First-principles data

At the r²SCAN level, SnWO4 in P213 shows a bulk modulus of 19 GPa. Measurements on it find a bulk modulus of 22.9 GPa (powder, synchrotron XRD in a diamond-anvil cell).